Simulation summary

When V2GeC (space group P63/mmc) is calculated with rVV10, the K_0 is 173 GPa. Measurements on V2GeC (P63/mmc) find a bulk modulus of 165 GPa (MAX phase).

When orthorhombic Sr2SnS3F2 (space group Pnma) (at the r²SCAN equilibrium geometry) is calculated with HSE06 with spin-orbit coupling, the calculated smallest direct gap is 3.18 eV.

We ran revTPSS on Be2SiO4 (space group R-3) and found that its K_0 is 179 GPa. When it is measured, the bulk modulus is 212.8 GPa (isotropic average of measured elastic constants).

When tetragonal Sr2ZnSn2OS6 (space group P-42_1m) (at the r²SCAN equilibrium geometry) is calculated with LC-ωPBE, the calculated smallest direct gap is 8.19 eV. As measured, it has a band gap of 3.52 eV (tetragonal).

When orthorhombic Na2SiO3 (space group Cmc2_1) is calculated with HSE06+D3, the calculated smallest direct gap is 6.25 eV.

We ran AM05 on gray tin (Sn) and found that its volume is 35 Å^3/atom. When it is measured, the volume is 34.19 Å³/atom (diffraction).

We ran PBE on tetragonal Rh2TiSn (space group I4/mmm) and found that its cell parameter a is 4.146 angstrom and its length of lattice vector c is 7.379 angstrom.

We ran r2SCAN+rVV10 on tetragonal CsAuBr3 perovskite (space group I4/mmm) and found that its volume is 33 Å^3/atom.